At the PBE level, AgNiAsBr (R3m) (on the lattice of AgNiAsCl) shows a density of states within about 0.2 eV of the Fermi level of 0.606 states/eV per atom and a mean Fermi velocity of 3.422 10⁵ m/s.
According to rev-vdW-DF2, L12 PtAu3 (remark: doubtful) has a density of states within about 0.2 eV of the Fermi level of 0.427 states/eV per atom.
According to r²SCAN, HfAu2 (I4/mmm) (P = 2 GPa) has a density of states within about 0.2 eV of the Fermi level of 0.465 states/eV per atom and a mean Fermi velocity of 3.332 10⁵ m/s.
At the r²SCAN level, Ca2FeNbO6 (P4/mmm) shows a density of states within about 0.2 eV of the Fermi level of 0.184 states/eV per atom, a spin polarisation near the Fermi level of -18.21 % and a largest spin moment on one atom of 3.798 μB.
At the PBEsol level, Cr3RuCN3 (P3m1) (lattice fixed to that of Mo3RuCN3) shows a density of states within about 0.2 eV of the Fermi level of 0.676 states/eV per atom, a spin polarisation near the Fermi level of 10.98 % and a largest spin moment on one atom of 1.548 μB.
At the PBEsol level, MoVS2Se2 (P-6m2) shows a density of states within about 0.2 eV of the Fermi level of 0.448 states/eV per atom, a spin polarisation near the Fermi level of -39.54 % and a largest spin moment on one atom of 0.606 μB.
At the PBEsol level, L12 Fe3Ni (Pm-3m) (-1% [001] uniaxial strain) shows a density of states within about 0.2 eV of the Fermi level of 1.419 states/eV per atom, a mean Fermi velocity of 2.583 10⁵ m/s, a spin polarisation near the Fermi level of 16.56 %, a largest spin moment on one atom of 1.813 μB, an energy relative to the unstrained cell of 0.447 meV/atom and a uniaxial stress, positive in tension of -1.332 GPa.
At the r²SCAN level, La2AsN2 (I4/mmm) (P = 2 GPa) (remark: doubtful) shows a density of states within about 0.2 eV of the Fermi level of 0.842 states/eV per atom.
At the PBEsol level, HfSnS4 (Cmmm) (-0.75% [100] uniaxial strain) shows a density of states within about 0.2 eV of the Fermi level of 0.080 states/eV per atom, an energy relative to the unstrained cell of 0.763 meV/atom and a uniaxial stress, positive in tension of -1.327 GPa.
At the PBE level, PtCuSn2 (Pnnm) (+3% biaxial strain in the (001) plane, other dimensions held) shows a density of states within about 0.2 eV of the Fermi level of 0.418 states/eV per atom and an energy relative to the unstrained cell of 21.28 meV/atom.
At the PBE level, Bi3Ge (Cm) (lattice fixed to that of Bi3Sb) shows a density of states within about 0.2 eV of the Fermi level of 0.558 states/eV per atom.
According to PBE, NbWMo2 (P2/m) (+2% biaxial strain in the (001) plane, other dimensions held) has a density of states within about 0.2 eV of the Fermi level of 0.483 states/eV per atom, a mean Fermi velocity of 6.865 10⁵ m/s, an energy relative to the unstrained cell of 21.77 meV/atom and a mean in-plane stress, positive in tension of 10.12 GPa.
At the PBEsol level, Ta2W2Mo (Fmm2) (-2.4% [001] uniaxial strain) shows a density of states within about 0.2 eV of the Fermi level of 0.542 states/eV per atom, an energy relative to the unstrained cell of 8.671 meV/atom and a uniaxial stress, positive in tension of -7.012 GPa.
At the WC level, Pt2CoNi2Al5 (C2/m) shows a density of states within about 0.2 eV of the Fermi level of 0.420 states/eV per atom.
According to r²SCAN, Ni2LiAg3H4 (C2) (lattice fixed to that of Pt2LiAg3H4) has a density of states within about 0.2 eV of the Fermi level of 0.191 states/eV per atom.
According to r2SCAN+rVV10, Pt2PdSi (P21/m) has a density of states within about 0.2 eV of the Fermi level of 0.402 states/eV per atom.
At the TPSS level, Ta2GeTe (Imm2) (+3% (010) biaxial strain) shows a density of states within about 0.2 eV of the Fermi level of 0.244 states/eV per atom and a mean Fermi velocity of 3.973 10⁵ m/s.
According to LDA, Cr2PBr2I (Pmm2) (FM) has a density of states within about 0.2 eV of the Fermi level of 0.332 states/eV per atom, a spin polarisation near the Fermi level of 98.94 % and a largest spin moment on one atom of 3.005 μB.
At the PBEsol level, RuCoNiSi6 (I4mm) shows a density of states within about 0.2 eV of the Fermi level of 0.347 states/eV per atom.
At the PBEsol level, Ba2NbTiO6 (P4/mmm) (+4.5% [100]/[001] shear strain) shows a density of states within about 0.2 eV of the Fermi level of 0.217 states/eV per atom, an energy relative to the unstrained cell of 8.363 meV/atom and a shear stress of 4.602 GPa.
At the r²SCAN level, LuNi5 (P6/mmm) (+2% [1-100] uniaxial strain) shows a density of states within about 0.2 eV of the Fermi level of 0.786 states/eV per atom, a spin polarisation near the Fermi level of -56.31 % and a largest spin moment on one atom of 0.488 μB.
According to optB88-vdW, WVC2 (Pmm2) (+2% (001) biaxial strain) has a density of states within about 0.2 eV of the Fermi level of 0.768 states/eV per atom, a mean Fermi velocity of 2.928 10⁵ m/s, an energy relative to the unstrained cell of 16.64 meV/atom and a mean in-plane stress, positive in tension of 12.99 GPa.
According to r²SCAN, cubic Laves phase CaAl2 has a density of states within about 0.2 eV of the Fermi level of 0.430 states/eV per atom and a melting point of 1425 K. Experiment gives CaAl2 (Fd-3m) a melting point of 1352 K.
At the rev-vdW-DF2 level, Al3Fe (Pm-3m) ((110) in-plane biaxial strain of -3.6%, no out-of-plane cell relaxation) (remark: doubtful) shows a density of states within about 0.2 eV of the Fermi level of 0.663 states/eV per atom, a mean Fermi velocity of 3.918 10⁵ m/s, an energy relative to the unstrained cell of 38.20 meV/atom and a mean in-plane stress, positive in tension of -13.60 GPa.